Cs2AgCuBr6 (I4/mmm) by r²SCAN => cell length a 7.501 angstrom, c 11.39 angstrom, density 4.751 g/cm³, mean NN distance 2.706 angstrom, smallest first-neighbour distance of cesium 3.764 angstrom, maximum distance from Cs to its first-shell neighbors 3.900 angstrom
Sr2ZrPbO6 (R3) by PBEsol => cell length a 5.875 angstrom, c 14.27 angstrom, density 6.653 g/cm³, mean NN distance 2.168 angstrom
anti-ThCr2Si2-type Gd2BiO2, (001)-plane biaxial strain: +1% by PBEsol => cell length a 3.910 angstrom, c 13.39 angstrom, density 9.011 g/cm³, mean NN distance 2.511 angstrom, smallest first-neighbour distance of oxygen 2.250 angstrom, maximum distance from O to its first-shell neighbors 2.250 angstrom [observed: unstrained Gd2BiO2 (I4/mmm): a = 3.918 Å (powder)]
CaAu2Sn7 (I4/mmm), +1.5% uniaxial strain along [001] by r²SCAN => cell length a 4.676 angstrom, c 24.10 angstrom, density 7.973 g/cm³, mean NN distance 2.998 angstrom, smallest first-neighbour distance of tin 2.900 angstrom, maximum distance from Sn to its first-shell neighbors 3.440 angstrom
HfWTi2Si4 (Pmm2), pressure: 9 GPa by r²SCAN => cell length a 3.002 angstrom, b 8.125 angstrom, c 4.801 angstrom, density 8.088 g/cm³, mean NN distance 2.590 angstrom, smallest first-neighbour distance of titanium 2.557 angstrom
C6NH6Br3 (P21/m) by r²SCAN+D3(BJ) => cell length a 8.282 angstrom, b 6.497 angstrom, c 8.496 angstrom, density 2.512 g/cm³, mean NN distance 1.299 angstrom, interaxial angle β in the conventional cell 106.3 °
Mg3CdHf4Pt6 (Pm) by r²SCAN => cell length a 7.796 angstrom, b 4.534 angstrom, c 7.862 angstrom, density 13.14 g/cm³, mean NN distance 2.716 angstrom, interaxial angle β in the conventional cell 109.7 °
Fe5Co3NiPd (Cm), +1.5% uniaxial strain parallel to [010] by PBEsol => cell length a 11.66 angstrom, b 4.101 angstrom, c 4.954 angstrom, density 8.949 g/cm³, mean NN distance 2.389 angstrom, smallest first-neighbour distance of palladium 2.470 angstrom
In4NPSb2 (R3m), (0001)-plane biaxial strain: -3% by r²SCAN => cell length a 4.109 angstrom, c 43.31 angstrom, density 5.883 g/cm³, mean NN distance 2.492 angstrom, smallest first-neighbour distance of nitrogen 2.165 angstrom, maximum distance from N to its first-shell neighbors 2.165 angstrom
In3Al4P4As3 (R3m), pressure: 4.5 GPa by HSE06 => cell length a 3.975 angstrom, c 68.74 angstrom, density 4.242 g/cm³, mean NN distance 2.413 angstrom, smallest first-neighbour distance of phosphorus 2.338 angstrom, maximum distance from P to its first-shell neighbors 2.508 angstrom
C23H11F5O2S2 (P-1) by rVV10 => cell length a 8.144 angstrom, b 9.820 angstrom, c 12.36 angstrom, density 1.759 g/cm³, mean NN distance 1.263 angstrom, smallest first-neighbour distance of carbon 1.083 angstrom [observed: a = 8.326, b = 9.951, c = 12.787 Å (293 K, X-ray diffraction, on the paper's own axes)]
C20H8Cl4N2 (P21/c) by r²SCAN+D3(BJ) (remark: doubtful: two programs disagree under rVV10) => cell length a 3.885 angstrom
Pb2MgSbBi (Cmc21) by HSE06 => cell length a 4.780 angstrom, b 17.67 angstrom, c 7.570 angstrom, density 7.993 g/cm³, mean NN distance 3.029 angstrom
BaIn2O4 (R-3m) by HSE06+D3 => cell length a 3.841 angstrom, c 27.91 angstrom, density 6.021 g/cm³, mean NN distance 2.108 angstrom, smallest first-neighbour distance of barium 2.630 angstrom, maximum distance from Ba to its first-shell neighbors 2.630 angstrom
In3Ga4PAs6 (R3m) by r²SCAN => cell length a 4.118 angstrom, c 70.97 angstrom, density 5.276 g/cm³, mean NN distance 2.484 angstrom
TiAlMo12 (P2/m) by r²SCAN => cell length a 6.885 angstrom, b 4.440 angstrom, c 7.692 angstrom, density 9.334 g/cm³, mean NN distance 2.671 angstrom, interaxial angle β in the conventional cell 111.9 °